Simulation summary

Calculations on Rb₂Cu₃O₄ in R3̄m, No. 166 with r2SCAN+rVV10 yield a formation energy from the elements of -1.0 eV/atom. Calculations on LiTaNi₂Sb₂ in I4̄2d, No. 122 with r²SCAN yield a magnetic moment of 0.0 μB per atom. Calculations on Ca₈Au₃ in R3̄m, No. 166 with r²SCAN yield an atomic volume of 36 Å³/atom. With r²SCAN, we obtain for antiperovskite Ti₃AlN a magnetic moment of 0.0 μB per atom. With DD-r2SCANH with spin-orbit coupling, we obtain for KPSe2S in Immm an Eg^dir − Eg (DD-r2SCANH) of 0.04 eV. With LAK, we obtain for LiMgP in P4/nmm, No. 129 a ρ_calc of 1.85 g/cm^3. With GGA-PBE, we obtain for V₃Fe₃BeB₂ in P6̄2m, No. 189 an incompressibility of 245 GPa. As measured, MgSiN2 (Pna21) has a shear modulus of 113 GPa (powder) and a Young's modulus of 281 GPa (powder). Calculations on MgSiN2 in R-3m with r²SCAN yield a modulus of rigidity (G) of 206 GPa and a Young's modulus of elasticity of 483 GPa.